Formula, Space group, Functional, Result, measured
face-centered cubic Sr, -, rev-vdW-DF2, volume 52.3 Å³/atom, volume = 56.32 Å³/atom (diffraction)
trigonal Pb5Ge3O11, "P3, no. 143", r²SCAN+D3, theoretical band gap E_g 2.75 eV, "band gap = 3.2 eV (single crystal, approximate)"
Ir, -, LAK, elastic constant C33 576 GPa; elastic constant C44 255 GPa; elastic constant C66 255 GPa, "C44 = 256 GPa (single crystal, 300 K)"
calcite-type MgCO3, -, DFT-r2SCAN, formation energy from the elements -2.22 eV/atom, "formation enthalpy = -1095.8 kJ/mol, or -2.2714 eV/atom (magnesite, 298.15 K)"
kesterite-type Cu2ZnGeS4, -, BLYP, volume 20.4 Å³/atom, -
zinc blende CdS, -, optB88-vdW, elastic constant C33 67.8 GPa; elastic constant C44 23.7 GPa; elastic constant C66 23.7 GPa, -
tetragonal RbH2PO4, "I-42d, no. 122", DFT-PBE, volume 13.8 Å³/atom, RbH2PO4 (Fdd2): volume = 13.04 Å³/atom (diffraction)
dhcp La, P63/mmc, r²SCANh, incompressibility 24 GPa, "bulk modulus = 24.3 GPa (298 K, isothermal)"